DFT results

HSE06 predicts that orthorhombic K₂SiAs₂ in #72 has a volume of 29.9 Å³/atom.

PET-OMat-S (machine-learned potential) gives tetragonal iron(III) tantalate in #119 (biaxial ε∥ = -3.6%, (001) plane) a highest zone-centre vibration of the computed cell of 976.7 cm⁻¹, an energy relative to the unstrained cell of 29.01 meV/atom and a mean in-plane stress, positive in tension of -10.23 GPa.

HISS predicts that cubic Re₃Ga in #225 (cell parameters taken from Mn₃Ga) has a density of states within about 0.2 eV of the Fermi level of 0.734 states/eV per atom.

HSE06 predicts that Cr4Ru in I4/m (-1% biaxial strain in the (001) plane) has a lowest optical phonon at the zone centre (negative if imaginary) of 178.1 cm⁻¹.

optPBE-vdW predicts that HfV3Ga2N2 in P3m1 (remark: doubtful: it includes the strain energy of another functional's geometry) has a formation energy of -0.84 eV/atom.

DD-RSH-CAM gives rhombohedral ordered Sc₀.₂In₀.₆Al₀.₂N in #160 a calculated band gap of 1.64 eV.

revTPSS gives tetragonal Ag₂CdVTe₄ in #121 (remark: doubtful: it includes the strain energy of another functional's geometry) a formation energy of -0.03 eV/atom.

PBE0 gives monoclinic ordered In₀.₂₅Ga₀.₂₅Al₀.₅N in #12 (at 4 GPa) a calculated smallest direct gap of 4.441 eV.

WC predicts that B2NP in P3m1 has a bulk modulus of 219 GPa.

r2SCAN predicts that tetragonal YZrIr₂Al in #119 (ε_[001] = -2.4%, uniaxial) has a volume of 19.8 Å³/atom.

PBEsol gives tetragonal gallium phosphide in #136 a volume of 21.2 Å³/atom. Experimentally, GaP (F-43m) has a volume of 20.24 Å³/atom (diffraction).

r2SCAN gives hexagonal ScAg₂Al₃ in #191 a formation energy of -0.23 eV/atom.

BEEF-vdW gives Ge3Pb6C in R3m (remark: doubtful: it includes the strain energy of another functional's geometry) a formation energy of 0.60 eV/atom.

r2SCAN+rVV10 gives r-boron nitride (ε_[112̄0] = -2%, uniaxial) a mean transverse strain of 0.186 %.

PET-OMAD-S (machine-learned potential) predicts that CrVO4-type indium vanadate has a volume of 13.6 Å³/atom. In experiments on it, the volume is 13.53 Å³/atom (diffraction).

r2SCAN predicts that tetragonal TbZnSn₂ in #129 has a lowest optical phonon at the zone centre (negative if imaginary) of 51.15 cm⁻¹.